First-principles data

- SnSe, freestanding sheet, -2% biaxial strain in its plane: HSE06@PBE calculated band gap 1.06 eV
- Mg2SiO4 in I4/mmm, at 5 GPa: GW (G0W0@PBE) calculated band gap 6.05 eV; vs experiment: Mg2SiO4 (forsterite, Pnma) at ambient pressure: band gap 8.7 eV (300 K, normal-incidence specular reflectance)
- Ti3MoN2 in Imm2, no. 44, +1.5% uniaxial strain along [010], other dimensions held: r²SCAN calculated band gap 0.00 eV
- 2H-WSe2: revPBE calculated band gap 0.91 eV; vs experiment: band gap 1.2 eV (n-type)
- BCl3 in P63/m, no. 176: WC calculated band gap 1.26 eV
- wurtzite GaN in P63mc, no. 186, on the lattice of AlN: LDA calculated band gap 2.70 eV; vs experiment: unstrained GaN (wurtzite, P63mc): band gap 3.5 eV
- Ca2ZrSnO6 in I4/m, no. 87: PBEsol0 calculated band gap 6.34 eV
- Cu2SnGeO6 in R3, no. 146, at 4 GPa: HSE calculated band gap 0.00 eV